First-principles data

TiNb3B4 [Pmm2]
functional: r2SCAN+SOC
cell volume per atom: 11.2 Å3/atom

CaCO3 [Imm2]
functional: r2SCAN+D3(BJ)
cell volume per atom: 11.7 Å3/atom
expt.: CaCO3 (R-3c): volume = 12.14 Å³/atom (diffraction)

Ca2PdO4 [Cmmm]
functional: LDA
cell volume per atom: 13.7 Å3/atom

Mg3HgTe4 [P-43m]
functional: MACE-MPA-0 (machine-learned potential)
cell volume per atom: 35.3 Å3/atom

VTlCs2Se4 [I-42m], under 2 GPa pressure
functional: MACE-MPA-0 (machine-learned potential)
cell volume per atom: 33.0 Å3/atom

CdAgPt2In2 [P-4m2]
functional: optB88-vdW
cell volume per atom: 22.3 Å3/atom

LT-PtTiGe, under 10 GPa pressure
functional: SCAN
cell volume per atom: 16.3 Å3/atom

Pd9V2Ta [P-3m1]
functional: HSE06
cell volume per atom: 14.9 Å3/atom

zinc-blende CaSe
functional: r2SCAN
cell volume per atom: 35.4 Å3/atom

MoZr5N6 [P-3m1]
functional: LDA
cell volume per atom: 11.3 Å3/atom

Cu3GeN [Pm-3m]
functional: PET-OMat-S (machine-learned potential)
cell volume per atom: 12.7 Å3/atom

Zn2SnTe2Se2 [P2], at 2 GPa
functional: HSE06
cell volume per atom: 27.8 Å3/atom